Formula	Symmetry	System	Theory	Remark	Highest zone-center phonon [cm⁻¹]	measured
Pd₃Zn	Pm-3m, no. 221	-0.75% (001) biaxial strain	HSE12	without LO-TO splitting	216	-
ordered Sc₀.₅Ga₀.₅N	P2/m, no. 10	+1.2% (100) biaxial strain	PBEsol	without LO-TO splitting	685	-
CrMo₄	R-3m, no. 166	-	PBEsol	without LO-TO splitting	252	-
Pb2SnCl6	R-3m	-	rVV10	without LO-TO splitting	193	-
NbTa3	Immm	at 8 GPa	PET-OMAD-S (machine-learned potential)	without LO-TO splitting	196	-
ordered In₀.₂₅Ga₀.₂₅Al₀.₅P	Cm, no. 8	-1.5% (001) biaxial strain	PBEsol	without LO-TO splitting	451	-
MgLa₃Y₂	P4/mmm, no. 123	-	SevenNet-l3i5 (machine-learned potential)	without LO-TO splitting	164	-
LuAgF4	P4/mmm	-	PET-MAD-S 1.6 (machine-learned potential)	without LO-TO splitting	431	-
CuIn₃Sb₂S₂	P-4m2, no. 115	-	LDA	without LO-TO splitting	274	-
Ag3Al	Imm2	-	EAM (force field)	without LO-TO splitting	245	-
LiBaBi	P-6m2, no. 187	-	rev-vdW-DF2	without LO-TO splitting	327	-
ScIn₂N₃	Imm2, no. 44	-	PET-OMAD-S (machine-learned potential)	without LO-TO splitting	577	-
Au3Sn2In	P-6m2	-	HSE06	without LO-TO splitting	143	-
Al₂NP	R3m, no. 160	-	r2SCAN	without LO-TO splitting	662	-
CsCdTlCl₆	P312, no. 149	+0.75% (0001) biaxial strain	PBEsol	without LO-TO splitting	241	-
PbGe₃Se₂Te₂	Cm, no. 8	-	r2SCAN	without LO-TO splitting	188	-
3R-tungsten(IV) sulfide	-	sheared by +6.75% between the [11-20] and [0001] axes	rVV10	without LO-TO splitting	412	unstrained WS2 (P63/mmc): highest zone-centre phonon 438.3 cm⁻¹ (powder, 300 K, infrared reflectance)
TaZrC	P31m, no. 157	-	PBEsol	without LO-TO splitting	629	-
Y₂Cu₃Al	Cm, no. 8	-	PBEsol	without LO-TO splitting	305	-
SrBeSbH	P3m1, no. 156	under uniaxial strain of -3% in the [0001] direction	PET-MAD-S 1.6 (machine-learned potential)	without LO-TO splitting	1562	-
LuAu₄	I4/mmm, no. 139	-	r2SCAN	without LO-TO splitting	170	-
In7PAs5Sb	R3m	-	r2SCAN	without LO-TO splitting	310	-
aluminum orthoniobate	I-4m2, no. 119	-	MACE-MPA-0+D3(BJ) (machine-learned potential)	without LO-TO splitting	670	-
Pt₄GaSi	P4/mmm, no. 123	-	HSE06	without LO-TO splitting	374	-